Computed values

At the DFT (r2SCAN) level, CsZnP [No. 194] shows a heat of formation of -0.54 eV per atom.
At the DFT (PBEsol) level, SrRhFeB2 [No. 119] shows a lowest ω_opt(Γ) (< 0 if imaginary) of 101.7 cm^-1.
At the DFT (r2SCAN) level, TaMo5 [No. 65] (under biaxial strain of -1% in the (001) plane) shows a first-shell Mo bond distance (max.) of 2.768 Å and a (001) out-of-plane strain of 0.864 %.
Measurements on Ag3PS4 (Pmn21) find an optical gap of 2.43 eV (at room temperature, by diffuse reflectance). According to DFT-LDA, Ag3PS4 [No. 215] (remark: doubtful: the gap is so narrow that the bands may be crossed or inverted) has a calculated lowest direct bandgap of 0.834 eV.
At the MS0 level, NbP2 [No. 12] (+3.6% strain along the [010] axis, no transverse cell relaxation) shows a ΔE vs. the undeformed cell of 16.15 meV atom⁻¹ and a uniaxial stress (tension positive) of 9.000 GPa.
According to hybrid DFT (HSE06), SrLa2Se2F4 [I4/mmm] (remark: without LO-TO splitting) has a top zone-centre optical mode of 369 cm^-1.
According to DFT-LDA, Mg2AsP7 [No. 1] (under biaxial strain of +1% in the (001) plane) has a ΔE vs. the undeformed cell of 1.388 meV atom⁻¹ and a mean biaxial stress (tension positive) of 1.113 GPa.
According to r2SCAN+SOC, InGa4P3As2 [I-4m2] has a harmonic mean of the directional hole effective masses of 0.187 mₑ.